Calculated properties

- rhombohedral V₆WO₁₂ in R-3, same cell size and shape as In₆WO₁₂: DFT (PBEsol) (remark: doubtful: two programs disagree under PBEsol) highest spin magnetic moment among all atomic sites 1.544 μ_B
- Ga2AlP2As in Imm2, +2% biaxial strain in the (010) plane: DFT (PBEsol) ε(0) 13.0
- cubic TaCoGe in F-43m: DFT-LDA average ε_∞ 19.80, polarization-averaged long-wavelength refractive index 4.450, signed birefringence (n_ε − n_ω) 0.000
- KNaZrCl6 in I-4: r²SCAN+D3(BJ)-ATM (remark: doubtful) CBM effective mass 2.46 m₀
- Heusler ZrPd₂Al in Fm-3m, biaxial ε_∥ = +3%, (001) plane: EAM (force field) (remark: without LO-TO splitting) highest Γ-point phonon frequency 225 cm⁻¹
- K3Lu3Se4S2 in C2/m: DFT (PBEsol) ε(0) 12.7
- tetragonal Ca₄S₃Se in P4/mmm, 1.5 GPa: DFT (PBEsol) lowest zone-center optical phonon frequency (negative if imaginary) 73.27 cm⁻¹, average ε_∞ 5.438, polarization-averaged long-wavelength refractive index 2.332, signed birefringence (n_ε − n_ω) -0.004
- tetragonal CdNiSnSe₄ in I-4: r²SCAN+rVV10 (remark: not the ground state) net magnetization 0.29 μB per atom
- orthorhombic zirconium germanate (ZrGeO₄) in Cmmm, biaxial ε_∥ = +0.75%, (001) plane: DFT-LDA calculated min. direct gap 1.272 eV
- Ba2SnGe in Amm2: HSE06 hybrid DFT (remark: without LO-TO splitting) highest Γ-point phonon frequency 165 cm⁻¹
- rhombohedral LaZrN₂ in R-3m: DFT (PBEsol) V/N 14.2 A^3/atom
- monoclinic RhTeS₂ in C2/m, biaxial ε_∥ = +2.4%, (001) plane: HSE06 hybrid DFT lowest zone-center optical phonon frequency (negative if imaginary) 25.84 cm⁻¹
- orthorhombic Ta₂NbCo₆Ga₃ in Immm: r2SCAN meta-GGA E_form -0.38 eV/atom
- Bi4Sb2S3 in P-3m1: r²SCAN+D3(BJ) lowest zone-center optical phonon frequency (negative if imaginary) -51.42 cm⁻¹
- triclinic GaCl₂I in P-1, 1 GPa: MACE-MPA-0+D3(BJ) (machine-learned potential) (remark: without LO-TO splitting) highest Γ-point phonon frequency 394 cm⁻¹
- tetragonal MgCu₂GeSe₄ in I-42m: GW (G0W0 from HSE06) calculated band gap 1.28 eV
- monoclinic AlInGa₄P₂Sb₄ in Cm: DFT (PBEsol) calculated Vickers hardness (empirical relation) 4.464 GPa, v_L (polycrystal) 4.348 km s⁻¹, S-wave velocity of the polycrystalline material 2.425 km s⁻¹, Debye temperature derived from elastic moduli 269.0 K
- Ti6Nb2Pd3Pt in I4mm: DFT (PBEsol) (remark: doubtful: the cell and its end members may not have kept one structure) Ti₃NbPd₂–Ti₃NbPt₂ mixing energy (P4/mmm endmembers as reference) -7.442 meV/atom
- orthorhombic magnesium orthogermanate (Mg₂GeO₄) in Imma, +2% [001] uniaxial strain, lateral dimensions fixed: PET-OMat-S (machine-learned potential) lowest zone-center optical phonon frequency (negative if imaginary) 155.9 cm⁻¹
- SrMg2Hf2O7 in I4/mmm: r2SCAN meta-GGA V/N 12.4 A^3/atom
- NaKInGaF6 in F-43m: DFT-LDA (remark: doubtful: the cell and its end members may not have kept one structure) NaIn₂GaF₆–NaK₂GaF₆ mixing energy (Fm-3m endmembers as reference) -0.507 meV/atom
- rock-salt strontium selenide: optB88-vdW V/N 30.9 A^3/atom; vs lab value: volume 30.23 Å³/atom (diffraction)
- tetragonal Li₂ZnSiSe₄ in I-4: DFT (PBEsol) V/N 22.3 A^3/atom
- CaIrGe2 in R-3m: HSE12s V/N 19.5 A^3/atom